Calculations on La2O9Ti3 (space group P-3c1, No. 165) with DFT-r2SCAN yield a volume of 12.5 Å³/atom.

Calculations on B2CHfTa (space group R-3m, No. 166) with DFT-r2SCAN yield a volume of 10.4 Å³/atom.

Calculations on IrSe12W3Y (space group P312, No. 149) with HSE06+D3 yield a volume of 36.6 Å³/atom.

With DFT-r2SCAN, we obtain for Mn2Sb (space group Cmcm, No. 63) a volume of 18.9 Å³/atom. When Mn2Sb (P4/nmm) is measured, the volume is 18.17 Å³/atom (diffraction).

Calculations on KPt4Y (space group P-3m1, No. 164) with DFT-r2SCAN yield a volume of 19.3 Å³/atom.

Calculations on O3Sc2 (space group C2/m, No. 12) with r²SCAN+rVV10 yield a volume of 11.9 Å³/atom. As measured, O3Sc2 (Ia-3) has a volume of 11.89 Å³/atom (296 K, diffraction).

With DFT-HSE06, we obtain for CuErO2 (space group R-3m, No. 166) a volume of 14.9 Å³/atom.

Calculations on Bi7CaLa7O32Te (space group P2, No. 3) with DFT-r2SCAN yield a volume of 14.6 Å³/atom.